Computed values

We ran MS2 on simple cubic Si and found that its computed E_g is 0.00 eV. Experimentally, Si (diamond-type) has a band gap of 1.1 eV (indirect). We ran DFT (PBE) on LaMnFeGe2 (space group I-4m2) (uniaxial strain ∥ [110]: +4.5%, transverse dimensions constant) and found that its computed E_g is 0.00 eV. We ran TPSS on ordered Ga0.4Al0.6Sb (space group I-4m2) (at p = 6 GPa) and found that its computed E_g is 0.83 eV. We ran HSEsol on a sheet of Cu2WS2Se2 (+0.8% biaxial strain in its plane) (remark: doubtful: the step to a band edge, which was taken from another method's bands, may not hold here) and found that its computed E_g is 2.20 eV. When ordered MoSe1.5Te0.5 (space group P3m1) ((0001) plane strained biaxially by +0.8%) is calculated with PBEsol0, the computed E_g is 1.65 eV. In the lab, MoSe1.5Te0.5 (alloy, P63/mmc) shows an optical gap of 1.42 eV (1 layer, photoluminescence peak). We ran DFT-LDA on Mo3SnS8 (space group Imm2) and found that its computed E_g is 0.00 eV. We ran GW (G0W0@PBE) on AlBN2 (space group R3m) ((0001) plane strained biaxially by +1%) and found that its computed E_g is 4.66 eV. When Na2HgI4 (space group I-4) (in the Ag2HgI4 lattice) is calculated with WC, the computed E_g is 2.12 eV. We ran HSE03 on a sheet of PbMnCl2I2 (+4.8% biaxial strain in its plane) and found that its computed E_g is 3.47 eV. We ran DFT (PBE) on Ti6GaPb (space group P-6m2) (uniaxial strain ∥ [11-20]: +3%, transverse dimensions constant) and found that its computed E_g is 0.00 eV. We ran DFT (PBE) on SiPbN2F2 (space group Cmmm) (at p = 5 GPa) and found that its computed E_g is 0.00 eV. We ran B3PW91 on In2GaAlAs4 (space group P-4m2) and found that its computed E_g is 1.37 eV. We ran PBE0@PBE on Ga4TeSe2S (space group P3m1) and found that its computed E_g is 1.70 eV. We ran DFT (PBE) on TaFe6Si6 (space group P6/mmm) (remark: not the ground state) and found that its computed E_g is 0.00 eV. We ran HSE06@PBE on CsY2CAs (space group P4mm) and found that its computed E_g is 1.16 eV. When ordered Ta0.2Nb0.8N (space group P-6m2) ((0001) plane strained biaxially by +1.5%) is calculated with revTPSS, the computed E_g is 0.00 eV.